First-principles data

DFT-PBEsol run on BiTaO4 [I41/a] finished: cell volume per atom = 13 Å³/atom [observed: BiTaO4 (Pnna): volume 13.72 Å³/atom (diffraction)]
SevenNet-l3i5 (machine-learned potential) run on trigonal SiSn [P3m1] finished: cell volume per atom = 27 Å³/atom
LDA+U run on ZnO [F-43m], -1% biaxial strain in the (111) plane finished: cell volume per atom = 11 Å³/atom [observed: unstrained ZnO (P63mc): volume 11.90 Å³/atom (293 K, diffraction)]
PBE+D3(BJ) run on rhombohedral In2SSeTe [R3m] finished: cell volume per atom = 26 Å³/atom